Calculated properties

PBEsol predicts that TaIrCo2 (space group P4/mmm) has an elastic stiffness c13 of 202.1 GPa, an elastic stiffness c33 of 445.6 GPa, an elastic stiffness c44 of 207.8 GPa, a direction-averaged Drude plasma frequency of 4.532 eV, a free-carrier plasma energy in the ab plane of 4.310 eV and a c-axis Drude plasma frequency of 4.946 eV.
PBEsol predicts that Ti2RuAl (space group P3m1) has an elastic stiffness c13 of 101.1 GPa, an elastic stiffness c33 of 281.6 GPa, an elastic stiffness c44 of 48.35 GPa, a direction-averaged Drude plasma frequency of 3.615 eV, a free-carrier plasma energy in the ab plane of 4.113 eV and a c-axis Drude plasma frequency of 2.319 eV.
PBEsol gives AgCuSn2 (space group P-3m1) an elastic stiffness c13 of 55.73 GPa, an elastic stiffness c33 of 136.0 GPa, an elastic stiffness c44 of 40.35 GPa, a direction-averaged Drude plasma frequency of 7.493 eV, a free-carrier plasma energy in the ab plane of 8.059 eV and a c-axis Drude plasma frequency of 6.207 eV.
PBE gives hcp Na an elastic stiffness c13 of 4.40 GPa, an elastic stiffness c33 of 18.08 GPa, an elastic stiffness c44 of 3.23 GPa, a direction-averaged Drude plasma frequency of 6.159 eV, a free-carrier plasma energy in the ab plane of 6.136 eV and a c-axis Drude plasma frequency of 6.205 eV. When Na (Im-3m) is measured, the plasma energy is 5.91 eV (from optical plasma edge, core polarisation neglected) and the plasma energy is 5.7 eV (by fitting optical data). When Na (bcc, Im-3m) is measured, the plasma energy is 5.71 eV (optical).
PBEsol gives tetragonal PbTiO3 (space group P4mm) (biaxial ε_∥ = +2%, (001) plane) an elastic stiffness c13 of 69.64 GPa, an elastic stiffness c33 of 83.41 GPa, an elastic stiffness c44 of 6.49 GPa, a strain energy of 4.526 meV atom⁻¹ and a Poisson's ratio from the Hill-averaged bulk and shear moduli of 0.367. Experiment gives unstrained PbTiO3 (P4mm) a C13 of 77 GPa (single crystal, Brillouin scattering), a C33 of 60 GPa (single crystal, Brillouin scattering) and a C44 of 65.1 GPa (Brillouin scattering). Experiment gives unstrained PbTiO3 (perovskite, P4mm) a Poisson's ratio of 0.2 (ceramic, approximate).
PBEsol predicts that TiHfCAs (space group P4/mmm) has an elastic stiffness c13 of 49.66 GPa, an elastic stiffness c33 of 461.4 GPa, an elastic stiffness c44 of 72.68 GPa, a direction-averaged Drude plasma frequency of 4.898 eV, a free-carrier plasma energy in the ab plane of 4.656 eV and a c-axis Drude plasma frequency of 5.349 eV.
PBEsol predicts that TiMo3 (space group P4/mmm) has an elastic stiffness c13 of 157.1 GPa, an elastic stiffness c33 of 396.6 GPa, an elastic stiffness c44 of 63.50 GPa, a direction-averaged Drude plasma frequency of 7.631 eV, a free-carrier plasma energy in the ab plane of 7.570 eV and a c-axis Drude plasma frequency of 7.753 eV.
PBEsol predicts that minrecordite CaZnC2O6 has an elastic stiffness c13 of 69.89 GPa, an elastic stiffness c33 of 113.9 GPa, an elastic stiffness c44 of 38.71 GPa, a Poisson's ratio from the Hill-averaged bulk and shear moduli of 0.326, a longitudinal acoustic velocity (polycrystalline average) of 6.683 km s⁻¹ and a shear sound speed (polycrystalline) of 3.393 km s⁻¹.
PBEsol gives RuCuAl2 (space group P4/mmm) an elastic stiffness c13 of 125.3 GPa, an elastic stiffness c33 of 254.8 GPa, an elastic stiffness c44 of 108.8 GPa, a direction-averaged Drude plasma frequency of 5.609 eV, a free-carrier plasma energy in the ab plane of 5.878 eV and a c-axis Drude plasma frequency of 5.027 eV.